{"formula": "FePdNi4", "sg": "F-43m, #216", "xc": "HSE06", "volume [Å³/atom]": 12.0}
{"formula": "Y6InAgZn4", "sg": "I4/mmm, #139", "xc": "HSEsol", "volume [Å³/atom]": 23.1}
{"formula": "W5Mo", "sg": "P4/mmm, #123", "case": "same cell size and shape as Nb5Mo", "xc": "r2SCAN", "mean distance to the nearest neighbour [Å]": 2.834, "mean distance from the W site to its first shell of neighbours [Å]": 2.937}
{"formula": "ZrRuFeSn", "sg": "F-43m, #216", "xc": "r2SCAN", "lattice constant a [Å]": 6.333, "density [g/cm³]": 9.592, "mean distance to the nearest neighbour [Å]": 2.742}
{"formula": "V6Pd2CuAu", "sg": "Amm2, #38", "xc": "PBEsol", "remark": "doubtful: it relaxed to a cell whose proportions differ from the given one's by over 8%", "formation energy [eV/atom]": -0.13}
{"formula": "ZnHg3S2Se2", "sg": "C2, #5", "xc": "HSE06", "calculated band gap [eV]": 0.64}
{"formula": "ordered MgSe0.5Te0.5", "sg": "R-3m, #166", "xc": "MN12-L", "calculated smallest direct gap [eV]": 2.411}
{"formula": "ZrS3", "sg": "P2_1/m, #11", "xc": "GFN1-xTB (tight binding)", "remark": "doubtful: it relaxed to a cell whose proportions differ from the given one's by over 8%", "lowest optical phonon at the zone centre (negative if imaginary) [cm⁻¹]": 78.59}
{"formula": "ZrNbAs", "sg": "I4/mmm, #139", "case": "same cell size and shape as ZrNbSb", "xc": "r2SCAN", "lowest optical phonon at the zone centre (negative if imaginary) [cm⁻¹]": 90.55}
{"formula": "RbAgO2", "sg": "Pmmm, #47", "xc": "LDA", "formation energy [eV/atom]": -0.95}
{"formula": "ZrS2", "sg": "R-3m", "case": "-1% biaxial strain in the (0001) plane", "xc": "rev-vdW-DF2", "volume [Å³/atom]": 22.5}
{"formula": "MgZn2S2Se", "sg": "P3m1, #156", "xc": "WC+SOC", "calculated band gap [eV]": 1.45}
{"formula": "Ga3AlP4", "sg": "R3m", "case": "-2.4% uniaxial strain along [0001], other dimensions held", "xc": "PBEsol", "energy relative to the unstrained cell [meV/atom]": 6.841, "uniaxial stress, positive in tension [GPa]": -4.316}
{"formula": "RuGa2", "sg": "I4/mmm, #139", "xc": "PBEsol", "bulk modulus [GPa]": 180}
{"formula": "delafossite CuGaO2", "case": "biaxial ε_∥ = +0.5%, (10-10) plane", "xc": "PET-OMat-S+D3(BJ) (machine-learned potential)", "remark": "without LO-TO splitting", "highest zone-center phonon frequency [cm-1]": 685, "experiment": "unstrained CuGaO2 (rhombohedral delafossite, R-3m): highest zone-centre phonon 729 cm⁻¹ (Raman spectroscopy)"}
{"formula": "Co9Ni2Ir", "sg": "P-62m, #189", "xc": "SOGGA11", "volume [Å³/atom]": 11.8}